DFT results

According to PBE, orthorhombic Ni$_{3}$Lu$_{2}$Si$_{5}$ (Ibam, #72) has a unit cell dimension a of 9.563 angstrom, a b-axis lattice constant of 10.95 angstrom, a cell length c of 5.613 angstrom, a ρ of 7.531 g/cm3, an average nearest-neighbor distance ⟨d$_{NN}$⟩ of 2.384 angstrom and a min. Si–1NN distance of 2.240 angstrom. When Ni3Lu2Si5 (Ibam) is measured, a = 9.604, b = 11.014, c = 5.512 Å (powder, X-ray diffraction, on the paper's own axes). At the PBEsol level, trigonal AlGaInN$_{3}$ (P3m1, #156) (remark: without LO-TO splitting) shows a highest-frequency Γ mode without LO–TO splitting of 755 cm⁻¹.